Measurements on CdS (wurtzite, P63mc) find a band gap of 2.42 eV (at Γ). At the DFT (r2SCAN) level, NaCl-type cadmium sulfide shows a theoretical direct band gap of 2.313 eV.
According to HSE06@PBE, LiTlBr2 (P4/mmm) has a theoretical direct band gap of 2.846 eV.
At the HSE06@PBE level, ordered In0.5Al0.5Sb (R3m, No. 160) (at a pressure of 1.5 GPa) shows a theoretical direct band gap of 1.007 eV.
According to B3PW91, MoSeTe (P63mc, No. 186) (under biaxial strain of -1% in the (0001) plane) has a theoretical direct band gap of 2.269 eV.
At the DFT (LDA) level, Rb3TaO8 (I-42m) (on the lattice of Cs3TaO8) shows a theoretical direct band gap of 3.151 eV.
When LiBr (Fm-3m) is measured, the band gap is 7.9 eV. According to PBE0@PBE, LiBr (F-43m) has a theoretical direct band gap of 6.912 eV.
According to GW (G₀W₀@PBE), SiS2 (I-42d) (on the lattice of GeS2) has a theoretical direct band gap of 4.775 eV.
At the GLLB-SC level, AlPO4 (I-4) shows a theoretical direct band gap of 10.38 eV.
Measurements on W0.5Mo0.5SSe (alloy, P63/mmc) find an optical gap of 1.74 eV (nanostructure, UV-Vis absorbance). According to DFT (LDA), ordered W0.5Mo0.5SSe (Cm, No. 8) (+3.6% [010]/[001] shear strain) has a theoretical direct band gap of 1.364 eV.
In experiments on Ba2CaWO6 (I4/m), the optical gap is 3.6 eV (at room temperature, from the onset of optical absorption). At the DFT (LDA) level, barium calcium tungstate (I4/m, No. 87) shows a theoretical direct band gap of 2.880 eV.
When MoSe1.5Te0.5 (alloy, P63/mmc) is measured, the optical gap is 1.42 eV (1 layer, photoluminescence peak). According to HSE06@PBE, ordered MoSe1.5Te0.5 (P3m1, No. 156) (under biaxial strain of +1.5% in the (0001) plane) has a theoretical direct band gap of 1.514 eV.
At the hybrid DFT (HSE06) level, CaCdGeP2 (P63mc) (-2% uniaxial strain along [11-20]) shows a theoretical direct band gap of 0.378 eV.
When CdZnSe2 (alloy, F-43m) is measured, the band gap is 2.1 eV (experimental value quoted from Adachi's 2009 compilation). According to DFT (r2SCAN), CdZnSe2 (P-4m2) has a theoretical direct band gap of 1.187 eV.
At the LAK level, AlInO3 (R3c) (-1.5% uniaxial strain along [11-20]) shows a theoretical direct band gap of 3.653 eV.
In the lab, unstrained BaF2 (Fm-3m) shows a smallest direct gap of 11.0 eV (far-UV reflectance). According to DFT (PBE), fluorite-type barium fluoride ([111] axis strained uniaxially by +0.8%) has a theoretical direct band gap of 6.838 eV.
According to HSE06@PBE, potassium hexafluorostannate (P-3m1, No. 164) has a theoretical direct band gap of 7.417 eV.
Measurements on AgI (P63mc) find a band gap of 2.8 eV. At the WC level, silver iodide (Fm-3m, No. 225) shows a theoretical direct band gap of 2.119 eV.
According to HSE06@PBE, ordered InGa0.5Al0.5O3 (Cm, No. 8) ([010] axis strained uniaxially by -3%) has a theoretical direct band gap of 3.185 eV.
At the HSE06@PBE level, CdInGaSe4 (I-4, No. 82) shows a theoretical direct band gap of 1.942 eV.
According to DFT (PBE), InGaAlP3 (P3m1, No. 156) (+2% biaxial strain parallel to (10-10), zero out-of-plane strain) has a theoretical direct band gap of 1.042 eV.
According to HSE06@PBE, Ga5AlP6 (Cm, No. 8) ([010] axis strained uniaxially by -2%) has a theoretical direct band gap of 2.449 eV.
At the DFT (PBEsol) level, a nanosheet of tin telluride shows a theoretical direct band gap of 0.495 eV.
According to HSE06@PBE, ordered In0.5Ga0.5Se (I222, No. 23) (+2% biaxial strain parallel to (001), zero out-of-plane strain) has a theoretical direct band gap of 0.692 eV.
Experimentally, CaCl2 (Pnnm) has a band gap of 10.5 eV (single crystal, XPS and quantum yield). According to hybrid DFT (HSE06), orthorhombic calcium chloride (Pnnm, No. 58) has a theoretical direct band gap of 7.102 eV.
According to HSEsol, cubic cesium lead bromide (Pm-3m, No. 221) has a theoretical direct band gap of 2.373 eV.
At the DFT (PBEsol) level, Zn2In2O5 (P63/mmc, No. 194) (under biaxial strain of +1% in the (0001) plane) shows a theoretical direct band gap of 0.746 eV.
In experiments on unstrained WO3 (P21/c), the smallest direct gap is 3.5 eV (direct optical gap, photoelectrochemical). At the HSE06@PBE level, cubic tungsten trioxide (+1% biaxial strain parallel to (001), zero out-of-plane strain) shows a theoretical direct band gap of 3.177 eV.
When AgBr (phase not stated) is measured, the smallest direct gap is 4.44 eV (4.2 K, exciton peak plus binding energy, optical absorption). According to GW (G₀W₀@PBE), AgBr (F-43m) has a theoretical direct band gap of 2.228 eV.
At the DFT (PBE) level, α-LiAlO2 (R-3m) (-2.4% biaxial strain in the (0001) plane) shows a theoretical direct band gap of 6.721 eV.
In experiments on SnSe2 (P-3m1), the smallest direct gap is 1.62 eV (CdI2 type (C6), direct transition, optical absorption). At the PBE+D3(BJ) level, 1T-tin diselenide shows a theoretical direct band gap of 0.803 eV.
At the DFT (PBE) level, GaAl2PAs2 (Imm2) (on the lattice of InAl2PAs2) shows a theoretical direct band gap of 1.032 eV.
At the WC level, NaNbO2S (P4/mmm) shows a theoretical direct band gap of 0.922 eV.